Simulation summary

crystal	symmetry	system	lab value	method	remark	result
RuSn2	I4/mcm	-	a = 6.389, c = 5.693 Å (diffraction)	DFT (r2SCAN)	-	lattice constant a 6.386 Å; lattice constant c 5.777 Å
Y2SnC (11-20)	P63/mmc	7.2 Å film	-	DFT-PBEsol	-	surface energy 1.18 J/m2
AuAgCu2	P4/mmm	-	-	DFT-PBEsol	-	density of states within about 0.4 eV of the Fermi level 0.276 states/eV per atom
ThCdNAs	R-3m	neutral As vacancy defect (Vac_As), 32-atom cell, from the pure elements	-	DFT-PBEsol	doubtful	defect formation energy 1.63 eV